Calculated properties

| Formula | Symmetry | System | Method | Remark | Result | expt. |
|---|---|---|---|---|---|---|
| ordered Ba0.5Ca0.5ZrO3 | I-42m | - | rigid-ion Morse (force field) | without LO-TO splitting | top optical phonon 931 cm-1 | - |
| ordered Zn3Ga0.5Al1.5O6 | Cm | +2% strain along [001], no Poisson relaxation | PBE0 | - | calculated band gap 3.86 eV | - |
| Ag3CuSn4 | P-3m1 | - | PBEsol | - | volume 21.3 Å³/atom | - |
| LiRu2W | Fm-3m | - | PBEsol | - | volume 13.4 Å³/atom | - |
| Au2AgSn | C2/m | at 0.5 GPa | PBE+SOC | - | density of states within about 0.2 eV of the Fermi level 0.286 states/eV per atom; mean Fermi velocity 9.837 10⁵ m/s | - |
| ordered Ge0.25Si0.75O2 | C2/m | (010) plane strained biaxially by -1% | PBE | - | hole mass (harmonic mean over directions) 1.272 m_e; energy relative to the unstrained cell 2.383 meV/atom; mean in-plane stress, positive in tension -4.457 GPa | - |
| NbReS4 | P-6m2 | - | PBE+D3(BJ) | - | volume 17.7 Å³/atom | - |
| AgCu2Pt | P4/mmm | - | PET-OMAD-S (machine-learned potential) | - | energy of formation -0.05 eV/atom | - |
| Cu2O6SnTi | R3 | - | MACE-MPA-0 (machine-learned potential) | - | energy of formation -1.64 eV/atom | - |
| cubic aluminum arsenide | - | - | GFN1-xTB (tight binding) | - | shear modulus (Hill average) 27.53 GPa; Young's modulus (Hill average) 72.61 GPa; elastic constant C11 89.77 GPa; elastic constant C12 55.34 GPa; elastic constant C44 37.71 GPa; Poisson's ratio (Hill average) 0.319 | shear modulus 42.4 GPa, Young's modulus 116 GPa, C11 120 GPa, C12 57 GPa, C44 59.4 GPa (cubic, 298 K), Poisson's ratio 0.27 |
| I2P2SiTi | Pm | at p = 0.5 GPa | vdW-DF2 | - | density of states within about 0.2 eV of the Fermi level 0.288 states/eV per atom | - |
| Nb2O9V2Zn2 | P-3c1 | - | PBE+U | - | lattice constant a 5.319 Å; lattice constant c 14.50 Å | - |
| potassium iodide | P63/mmc | at p = 2 GPa | PBE | - | change in volume -12.82 % | - |
| Ag2BaS4Sn | I222 | - | PBE | - | hole mass (harmonic mean over directions) 0.456 m_e | - |
| ordered In0.75Ga0.125Al0.125N | Pm | -1.5% biaxial strain parallel to (001), zero out-of-plane strain | PBE | - | mean distance to the nearest neighbour 2.059 Å; shortest distance from Al to its first shell of neighbours 1.874 Å; longest distance from Al to its first shell of neighbours 2.023 Å | - |
| SnSiO4 | I41/amd | - | MACE-MPA-0 (machine-learned potential) | - | energy of formation -2.23 eV/atom | - |
| NbCl4 | C2/m | - | LDA | - | calculated band gap 0.87 eV | - |
| In5Al2P5Sb2 | R3m | - | PET-OMat-S (machine-learned potential) | without LO-TO splitting | top optical phonon 421 cm-1 | - |
| BaO9Sr2Ti3 | P4/mmm | +1.5% [110] uniaxial strain | rigid-ion Morse (force field) | - | energy relative to the unstrained cell 2.102 meV/atom; uniaxial stress, positive in tension 3.599 GPa | - |
| face-centered cubic metallic lead | - | - | r²SCAN | - | volume 31.0 Å³/atom | volume 30.32 Å³/atom (diffraction) |
| CaCdGeP2 | P63mc | +2% strain along [11-20], no Poisson relaxation | PBEsol | - | lowest optical phonon at the zone centre (negative if imaginary) 33.51 cm⁻¹ | - |
| aluminum monoselenide | - | sheet, +0.75% uniaxial strain along the shortest lattice vector | PBEsol | - | ionization energy 5.14 eV | - |
| ordered W0.75Mo0.25O3 | Pmm2 | +0.8% [010] uniaxial strain | PBE0@PBE | - | calculated band gap 2.60 eV | - |
| 2H-AuAlO2 | P63/mmc | +1% biaxial strain in the (0001) plane | SevenNet-0 (machine-learned potential) | - | volume 11.7 Å³/atom | - |